Calculated properties

Compound & Symmetry & System & Functional & Remark & V/N [Å³/atom] & experiment \\
\hline
O₃SiZn ilmenite & - & - & MACE-MPA-0 (machine-learned potential) & - & 9.3 & O3SiZn (C2/c): volume 11.05 Å³/atom (diffraction) \\
Ga₂In₂Mn₂O₉ & Pbam & - & PBE+U & - & 12.1 & - \\
AlInN₂ & P3m1 & - & GGA-PBE & - & 13.3 & - \\
MoPt & P6̄m2 & (0001) biaxial strain, ε = -3% & PET-OMat-S (machine-learned potential) & - & 15.0 & - \\
HfO₆Sr₂Zr & Amm2 & - & GGA-PBE & - & 14.4 & - \\
CdCoO₂ & Cmmm & - & GGA-PBE & - & 11.8 & - \\
N₆Ti₅Zr & C2/m & (001) biaxial strain, ε = +1% & r²SCAN & - & 10.1 & - \\
Ti₂W₅ & Fmmm & -1% [100] uniaxial strain & PET-OMAD-S (machine-learned potential) & - & 15.6 & - \\
CoIr₇Ti₄ & C2/m & - & GGA-PBEsol & - & 15.1 & - \\
FeVO3 & R3c & -1.5% biaxial strain in the (0001) plane & SevenNet-l3i5 (machine-learned potential) & - & 10.4 & - \\
CoFe₂Pd & P4/mmm & -3.6% [001] uniaxial strain & SevenNet-l3i5 (machine-learned potential) & doubtful: it relaxed to a cell whose proportions differ from the given one's by over 8% & 12.7 & - \\
O₃SrZr & Imma & - & SevenNet-l3i5 (machine-learned potential) & - & 14.4 & O3SrZr (Pnma): volume 13.79 Å³/atom (diffraction) \\
Cu6AlGe & Pmm2 & - & GGA-PBEsol & - & 12.1 & - \\
Mg₂N₂Pb & P3̄m1 & - & PET-OMat-S (machine-learned potential) & - & 14.9 & - \\
AlGaP₂ & P4̄m2 & - & GGA-PBE & - & 20.9 & - \\
AuCuIn & Cmcm & (001) biaxial strain, ε = -1% & PET-MAD-S 1.6 (machine-learned potential) & - & 16.9 & - \\
Bi₂O₈PTa & Cm & - & GGA-PBE & - & 12.6 & - \\
BCr₂LaO₆ & R32 & - & GGA-PBE & - & 10.7 & - \\
rock-salt PbSe & Fm3̄m & (001) biaxial strain, ε = -0.8% & PET-OMat-S (machine-learned potential) & - & 29.6 & unstrained PbSe (Fm-3m): volume 28.45 Å³/atom (120 K, diffraction) \\
Ag2ClF & P4/mmm & - & LDA & - & 16.5 & - \\
alpha-CsPbI3 & Pm-3m & - & r²SCAN & - & 51.2 & CsPbI3 (Pnma): volume 44.39 Å³/atom (293 K, diffraction) \\
Ba₂O₆RuTi & P4/mmm & (001) biaxial strain, ε = -1% & PET-OMat-S (machine-learned potential) & - & 13.0 & - \\
Al₂O₆SrZr & P4/mmm & - & GGA-PBEsol & - & 10.0 & - \\
GeSi₂ & C2/m & (001) biaxial strain, ε = -4.5% & GFN1-xTB (tight binding) & - & 21.3 & - \\
CrMoN₂ & P3m1 & -3% [11̄00] uniaxial strain & GGA-PBE & - & 9.1 & - \\
Ge₅N₈Sn & Pm & (001) biaxial strain, ε = -1.2% & PET-MAD-S 1.6 (machine-learned potential) & - & 12.8 & - \\
Pt2GeSi & Pmc21 & +3% biaxial strain in the (001) plane & MACE-MPA-0 (machine-learned potential) & - & 16.5 & - \\
GeSi₆Sn & P4̄2m & - & PET-OMat-S (machine-learned potential) & - & 22.5 & - \\
Ba₂O₆TiZr & P4/mmm & external pressure of 8 GPa & LDA & - & 12.8 & - \\
rhombohedral Al₄C₃ & - & (0001) biaxial strain, ε = -1.5% & WC & - & 11.3 & unstrained Al4C3 (R-3m): volume 11.42 Å³/atom (diffraction) \\
Al₄MgO₈Zn & F4̄3m & (001) biaxial strain, ε = +2.25% & GGA-PBE & - & 9.9 & - \\
FeMnNi₂ & Pmmm & (010) biaxial strain, ε = +0.75% & MACE-MPA-0 (machine-learned potential) & - & 11.7 & - \\